Crystal  Space group  Case  Method  Remark  Result  expt.
Pt$_8$Al  I4/mmm, #139  -  MEAM (force field)  -  elastic constant C44 83.02 GPa; Poisson's ratio (Hill average) 0.386; longitudinal speed of sound in a polycrystal 4.362 km/s; transverse speed of sound in a polycrystal 1.881 km/s; elastic Debye temperature 257.7 K  -
Mn$_3$Pt$_4$Cu  P4/mmm, #123  -  PBEsol+SOC  not the ground state  magnetic moment 1.5 μB per atom  -
TiMoNi$_2$Al$_4$  Pmm2, #25  -  PET-OMat-S (machine-learned potential)  -  volume 14 Å³ per atom  -
Au$_6$In$_5$Bi  R32, #155  +4.5% uniaxial strain parallel to [1$\bar{1}$00]  OFR2  -  density of states within about 0.4 eV of the Fermi level 0.380 states/eV per atom  -
Pb$_4$Zn$_2$Se$_5$Te  P$\bar{3}$m1, #164  -  vdW-DF3-opt2  -  formation energy -0.5 eV per atom  -
Pd$_2$GeSi  P2$_1$, #4  -  DFT-PBEsol  doubtful: it relaxed to a cell whose proportions differ from the given one's by over 8%  density of states within about 0.2 eV of the Fermi level 0.301 states/eV per atom  -
AsP$_3$  R3m, #160  -  HSE06+D3(BJ)  -  density of states within about 0.2 eV of the Fermi level 0.132 states/eV per atom  -
Sr2In2O2S3  C2/m  -  hybrid DFT (HSE06)  -  calculated smallest direct gap 3.090 eV  -
PdIn$_2$F$_5$  P4/mmm, #123  ε$_{biax}$ = +2% in the (001) plane  DFT (r2SCAN)  -  volume 19 Å³ per atom  -
C$_8$H$_8$ClNO$_6$  P$\bar{1}$, #2  pressure: 6 GPa  HSE06+D3  -  volume 8 Å³ per atom  C8H8ClNO6 (P-1) at ambient pressure: volume 10.37 Å³/atom (223 K, diffraction)
C$_{18}$H$_{10}$F$_6$  P$\bar{1}$, #2  pressure: 4 GPa  DD-PBE0  -  calculated band gap 2.1 eV  -
Pd9InSn2  P4/mmm  -  DFT (r2SCAN)  -  reflectance at 589 nm 70.07 %; refractive index at 589 nm 2.694; extinction coefficient at 589 nm 4.728; extinction coefficient at 193 nm 1.553  -